First-principles data

1. zinc-blende ZnO, (001) in-plane biaxial strain of -2%: r2SCAN hole effective mass (harmonic mean over directions) 0.496 m_0, E(ε) − E(0) 3.626 meV atom⁻¹, mean in-plane normal stress in the tension-positive convention -2.084 GPa [experimental value: unstrained ZnO (wurtzite, P63mc): hole mass = 0.59 m_e (single value)]
2. rock-salt rubidium bromide (space group Fm-3m): PBEsol lattice parameter a 6.847 Å, theoretical density 3.421 g/cm3, average nearest-neighbor distance 3.424 Å, distance from bromine to the closest atom in its first coordination shell 3.424 Å, distance from bromine to the furthest atom in its first coordination sphere 3.424 Å [experimental value: a = 6.85 Å (rock-salt, 298 K), density = 3.36 g/cm³]
3. rock-salt lead sulphide, pressurized to 2 GPa: PBEsol (remark: without LO-TO splitting) highest phonon wavenumber at q = 0 (without LO–TO splitting) 92 cm-1 [experimental value: PbS (Fm-3m) at ambient pressure: highest zone-centre phonon = 65 cm⁻¹ (at 300 K)]
4. Na3LiCl4 (space group Pm-3m): GW (G0W0@PBE) calculated band gap E_g 8.16 eV
5. alpha-aluminum trifluoride: PBEsol volume 11.0 Å^3/atom [experimental value: volume = 10.92 Å³/atom (diffraction)]
6. hexagonal-diamond germanium (space group P63/mmc): r2SCAN volume 22.8 Å^3/atom [experimental value: Ge (Fd-3m): volume = 22.63 Å³/atom (298 K, diffraction)]
7. ZnBeSe2 (space group R3m), (0001) in-plane biaxial strain of +0.5%: WC E(ε) − E(0) 0.319 meV atom⁻¹, mean in-plane normal stress in the tension-positive convention 0.725 GPa
8. Al3PAsSb (space group Imm2): PBEsol K_0 69 GPa
9. carbon (space group R-3m), (0001) in-plane biaxial strain of +2.4%, no out-of-plane cell relaxation: LDA calculated band gap E_g 0.00 eV [experimental value: unstrained C (diamond, Fd-3m): band gap = 5.6 eV (0 K)]
10. FeSeS (space group P21212), periodic 2/2 multilayer: PET-OMat-S (machine-learned potential) volume 15.2 Å^3/atom
11. AgMo3 (space group Pm-3m): MACE-MPA-0 (machine-learned potential) lowest optical-branch frequency at the BZ center (negative for an imaginary mode) 116.6 cm-1
12. YCu (space group R-3m): PBEsol density of electronic states g(E) within roughly 0.4 eV on either side of the Fermi level 0.701 states/eV per atom, Hill-averaged shear modulus G_H 38.94 GPa, polycrystalline Young's modulus (Hill) 100.1 GPa, elastic stiffness constant C11 130.7 GPa, elastic stiffness constant C12 52.85 GPa, elastic stiffness constant C13 50.44 GPa